First-principles data

r²SCAN run on NiSnTb (No. 62) finished: unscreened intraband plasma energy = 3.42 eV, minimum unscreened plasma energy over polarizations = 3.01 eV, first (lowest) plasmon energy = 14.63 eV, absorptance averaged over the solar spectrum in the opaque limit = 50 %, T_vis of a 10 nm film = 33 %, bandwidth of hyperbolic dispersion = 0.00 eV
r²SCAN run on Ca6RhGa2 (P-62m) finished: real part of the dielectric function at 633 nm = -9.5, dielectric loss factor ε″ at 633 nm wavelength = 14
r²SCAN run on Co4PdPt4 (No. 139) finished: magnetization = 0.91 T, spin polarization P at the Fermi energy = -38 %
r²SCAN run on Ce3Tl (No. 221) finished: 6p-projected electron count per Tl site in the occupied bands = 2.1, band center ε_6p − EF of occupied Tl states = -1.23 eV
r²SCAN run on Bi2ScO4F (P4/mmm) finished: 2p-projected electron count per O site in the occupied bands = 5.0, centroid of the occupied O 2p PDOS (E_VBM = 0) = -2.62 eV, 2p-projected electron count per F site in the occupied bands = 5.7, centroid of the occupied F 2p PDOS (E_VBM = 0) = -2.31 eV
r²SCAN run on Ba4Ir3LuO12 (No. 166) finished: avg. Bader charge (Ba) = 1.62 e, avg. Bader charge (Lu) = 2.17 e, avg. Bader charge (Ir) = 1.74 e, avg. Bader charge (O) = -1.16 e
r²SCAN run on Y5PtAg2 (Pbam) finished: formation enthalpy = -0.50 eV atom⁻¹
r²SCAN run on Pd8PtZn2 (C2/m) finished: lightness in the CIE L*a*b* color space = 85, CIE 1976 a* coordinate = 0.00, b* = 4, chroma C* = 4
r²SCAN+rVV10 run on ordered Ga0.75Al0.25Se (No. 186) finished: first-order pressure coefficient of the electronic gap = -179 meV/GPa, computed derivative of the band gap with respect to ln V = 4.75 eV, computed derivative of the smallest direct gap with respect to ln V = 0.69 eV, bulk modulus under hydrostatic loading = 26.6 GPa
r²SCAN with spin–orbit coupling run on N2RaSi (No. 64) finished: spin splitting ΔEVB = 0.00 meV, VB spin-splitting coefficient α = 0.00 eV Å, spin splitting of the conduction band = 0.00 meV, CB spin-splitting coefficient α = 0.00 eV Å
r²SCAN run on Cu2P7 (C2/m) finished: single-crystal elastic constant C46 = -8.1 GPa
r²SCAN run on RuRh2Pt2 (Immm) finished: 4d-projected electron count per Ru site in the occupied bands = 7.1, band center ε_4d − EF of occupied Ru states = -3.11 eV, 4d-projected electron count per Rh site in the occupied bands = 8.1, band center ε_4d − EF of occupied Rh states = -3.12 eV, 5d-projected electron count per Pt site in the occupied bands = 8.9, band center ε_5d − EF of occupied Pt states = -3.77 eV
r²SCAN+rVV10 run on InRh4Te8 (No. 216) finished: 5s-projected electron count per In site in the occupied bands = 1.2, band center ε_5s − EF of occupied In states = -6.33 eV, 5p-projected electron count per In site in the occupied bands = 1.8, 4d-projected electron count per Rh site in the occupied bands = 8.3, band center ε_4d − EF of occupied Rh states = -2.57 eV, 5s-projected electron count per Te site in the occupied bands = 1.8
r²SCAN+rVV10 run on BaMgPdSr (No. 160) finished: avg. Bader charge (Ba) = 0.86 e, avg. Bader charge (Sr) = 0.81 e, avg. Bader charge (Mg) = 0.94 e, avg. Bader charge (Pd) = -2.61 e
r²SCAN run on Ba2O5W (No. 62) finished: electronic band gap at the r2SCAN level without SOC = 3.25 eV; vs experiment: band gap 3.9 eV (powder, UV-vis diffuse reflectance)
r²SCAN+rVV10 shifted to the HSE06 gap run on INdS (No. 166) finished: real part of the refractive index at 589 nm with the electric field perpendicular to c = 2.37, RI at 589 nm (along c) = 2.31
r²SCAN+rVV10 run on C11H14BrNO3 (No. 4) finished: Br quadrupolar coupling magnitude = 543 MHz, Br NQR frequency ν_NQR (highest line) = 272 MHz
r²SCAN run on Ga3Pt2Rh3 (No. 71) finished: computed energy gap including spin-orbit interaction = 0.00 eV
r²SCAN run on Al3Fe4V (No. 123) finished: electronic DOS at the Fermi energy = 0.43 per eV per atom
r²SCAN run on AuGaZn3 (No. 4) finished: avg. Bader charge (Au) = -0.93 e, avg. Bader charge (Zn) = 0.26 e, avg. Bader charge (Ga) = 0.14 e
r²SCAN+rVV10 run on I5InTl2 (No. 8) finished: average Bader volume per Tl atom = 37.6 Å³, average Bader volume per In atom = 19.7 Å³, average Bader volume per I atom = 49.0 Å³
r²SCAN run on Ba2Pt6GaB (R-3m) finished: real part of the dielectric function at 633 nm = 0.77, dielectric loss factor ε″ at 633 nm wavelength = 19
r²SCAN run on AlB2Co5La2 (No. 127) finished: magnetic moment = 0.07 Bohr magnetons per atom
r²SCAN+rVV10 shifted to the HSE06 gap run on Br6Cs2Cu2Pb (No. 12) finished: optical absorption edge at 1 μm⁻¹ (direct transitions only) = 2.98 eV, computed E_onset − Eg = 0.26 eV, optical absorption edge at 10 μm⁻¹ (direct transitions only) = 3.38 eV, direct absorption coefficient at 589 nm = 0.00 per μm, ideal solar cell efficiency for a 0.5 μm thick absorber with direct absorption only = 4.3 %